Within PBEsol, orthorhombic HgCd2SeTe2 (Imm2, No. 44) is found to have a V/N of 32.4 Å3/atom.
Within SevenNet-0 (machine-learned potential), MgGeO3 (Cm) is found to have a V/N of 11.3 Å3/atom. As measured, MgGeO3 (C2/c) has a volume of 10.88 Å³/atom (293 K, diffraction).
cubic Mg3CaSe4 (Pm-3m, No. 221) was studied in SevenNet-0 (machine-learned potential), where its V/N equals 22.5 Å3/atom.
Within SevenNet-0 (machine-learned potential), orthorhombic ordered Hf0.5Zr0.5S2 (Cmmm, No. 65) is found to have a V/N of 23.3 Å3/atom.
L10 NiFe (P4/mmm, No. 123) was studied in PBE, where its V/N equals 11.3 Å3/atom. As measured, NiFe (P4/mmm) has a volume of 11.49 Å³/atom (diffraction).
Within PBE+D3(BJ), WTe2 (Pmn21) is found to have a V/N of 24.8 Å3/atom.
rhombohedral ordered SnS1.5Te0.25Se0.25 (R3m, No. 160) was studied in MACE-MPA-0+D3(BJ) (machine-learned potential), where its V/N equals 24.2 Å3/atom.
Within PBEsol, tetragonal ordered LiZnAs0.5P0.5 (P-4m2, No. 115) is found to have a V/N of 16.2 Å3/atom.
monoclinic MnVSi4 (C2/m, No. 12) was studied in PBEsol, where its V/N equals 11.8 Å3/atom.
orthorhombic ReTi (Cmmm, No. 65) was studied in PET-OMAD-S (machine-learned potential), where its V/N equals 14.8 Å3/atom. In the lab, ReTi (Pm-3m) shows a volume of 15.16 Å³/atom (diffraction).
Within PET-OMat-S+D3(BJ) (machine-learned potential), monoclinic ordered Al0.5In0.5P0.5As0.5 (Pm, No. 6) is found to have a V/N of 24.0 Å3/atom.
rhombohedral Be2PI (R3m, No. 160) was studied in PET-MAD-S 1.6+D3(BJ) (machine-learned potential), where its V/N equals 20.1 Å3/atom.
Within PBE, cubic ReTe2 (Pa-3, No. 205) is found to have a V/N of 23.3 Å3/atom.
Within PBEsol, gamma-CuTi-type AgTi is found to have a V/N of 16.6 Å3/atom. Measurements on AgTi (P4/mmm) find a volume of 17.17 Å³/atom (diffraction).
Within PBEsol, rhombohedral RuSi (R-3m, No. 166) is found to have a V/N of 12.3 Å3/atom.
Within PET-MAD-S 1.6 (machine-learned potential), monoclinic ordered MoAs1.5P0.5 (Cm, No. 8) is found to have a V/N of 16.6 Å3/atom.
cubic Ti (Fm-3m, No. 225) was studied in WC, where its V/N equals 16.8 Å3/atom. In experiments on Ti (P63/mmc), the volume is 17.64 Å³/atom (diffraction).
Within MACE-MPA-0 (machine-learned potential), trigonal In6AsP2Sb3 (P31m, No. 157) is found to have a V/N of 31.6 Å3/atom.
Within RPBE+D3, tetragonal GaAlCdTe4 (I-4, No. 82) is found to have a V/N of 32.8 Å3/atom.
wurtzite GaSb was studied in PBEsol, where its V/N equals 28.5 Å3/atom.
rock-salt AgF was studied in PET-MAD-S 1.6 (machine-learned potential), where its V/N equals 14.9 Å3/atom. Measurements on AgF (Fm-3m) find a volume of 14.89 Å³/atom (diffraction).
RbNiCl3 (P63/mmc) was studied in MACE-MPA-0+D3(BJ) (machine-learned potential), where its V/N equals 24.9 Å3/atom. In the lab, RbNiCl3 (P63/mmc) shows a volume of 24.74 Å³/atom (diffraction).
Within PBE+D3(BJ), monoclinic SnSSe (P21/m, No. 11) is found to have a V/N of 24.1 Å3/atom.
Within r²SCAN, chalcopyrite GaCuS2 is found to have a V/N of 18.6 Å3/atom. In experiments on it, the volume is 18.75 Å³/atom (diffraction).